DFT results

Task: estimate the DFT-PBE result for rhombohedral ordered Hf₀.₄Zr₀.₆O₂ (R3̄m) (under 2 GPa).
Answer: V/N 11 Å^3/atom

Task: estimate the PET-OMAD-S (machine-learned potential) result for hexagonal RbAu₅ intermetallic (P6/mmm).
Answer: V/N 21 Å^3/atom
Experimentally, it has a volume of 21.29 Å³/atom (diffraction).

Q: What does r²SCAN+rVV10 give for HfZr2NbO8 (R-3m) (at 7.5 GPa)?
A: The V/N is 10 Å^3/atom.

Q: What does MACE-MPA-0 (machine-learned potential) give for rhombohedral ZnHgSSe (R3m) (-2% uniaxial strain parallel to [112̄0])?
A: The V/N is 25 Å^3/atom.

Task: estimate the DFT-PBEsol result for tetragonal barium zirconium hafnium oxide Ba₃ZrHf₂O₉ (P4/mmm).
Answer: V/N 14 Å^3/atom

Q: What does MACE-MPA-0 (machine-learned potential) give for GePb4C4Sn (Imm2)?
A: The V/N is 20 Å^3/atom.

Task: estimate the DFT-PBE result for trigonal gold scandium gallium selenide Au₂ScGaSe₄ (P3̄m1).
Answer: V/N 26 Å^3/atom

Q: What does r²SCAN+SOC give for vacancy-ordered double perovskite Cs₂SnCl₆ (Fm3̄m)?
A: The V/N is 32 Å^3/atom.
In the lab, it shows a volume of 30.97 Å³/atom (diffraction).

Q: What does DFT-PBE give for AlNi (R-3m) (+4.5% biaxial strain in the (0001) plane)?
A: The V/N is 13 Å^3/atom.
In experiments on unstrained AlNi (Pm-3m), the volume is 11.96 Å³/atom (diffraction).

Q: What does PBE+U give for Cr2GeO5 (Cmc21)?
A: The V/N is 13 Å^3/atom.

Task: estimate the DFT-r2SCAN result for monoclinic InAlAsSb (Pm) (+2.25% uniaxial strain parallel to [100]).
Answer: V/N 29 Å^3/atom

Task: estimate the DFT-PBE result for cubic Cu (Fd3̄m).
Answer: V/N 13 Å^3/atom
Measurements on Cu (Fm-3m) find a volume of 11.83 Å³/atom (diffraction).